DFT results

When tetragonal Ga2AlP2Sb (I-4m2) is calculated with PBEsol, the polycrystalline transverse sound velocity is 3.104 km s⁻¹ and the elastic-constant Debye temperature T_D is 362.4 K.
We ran HSE06@PBE on rock-salt magnesium sulphide (Fm-3m) and found that its calculated minimum direct energy gap is 4.957 eV.
We ran PET-OMat-S (machine-learned potential) on Ru3Al (Immm) and found that its lowest q = 0 optical phonon frequency ν_opt (minus sign if imaginary) is 17.57 cm⁻¹.
When tetragonal Al3P2Sb (I-4m2) ((001) biaxial strain, ε_∥ = +1.6%, ε_⊥ = 0) is calculated with HSE06@PBE, the calculated minimum direct energy gap is 1.828 eV.
We ran LDA on B2 MgLa (Pm-3m) and found that its volume per atom is 28.8 A^3/atom. Experimentally, it has a volume of 31.05 Å³/atom (diffraction).
When zinc-blende SiGe (F-43m) (at 2 gigapascals) is calculated with PBE0, the calculated VBM–CBM gap is 1.83 eV. As measured, Si0.5Ge0.5 (alloy, amorphous) has an optical gap of 1.43 eV (film, hydrogenated a-Si,Ge:H, about 50 at.% Ge, magnetron sputtered, Tauc plot).
We ran PBEsol on cubic cesium magnesium fluoride (CsMgF3) (Pm-3m) and found that its calculated density is 4.867 g/cm³, its nearest-neighbor distance averaged over all atoms is 2.264 Å, its lattice parameter a is 4.181 Å and its average distance from the Cs site to its 12 nearest neighbors is 2.956 Å.
When cubic lithium selenide (Li2Se) (Fm-3m) (keeping the Li2S lattice) is calculated with GW (G0W0@PBE), the calculated minimum direct energy gap is 5.837 eV.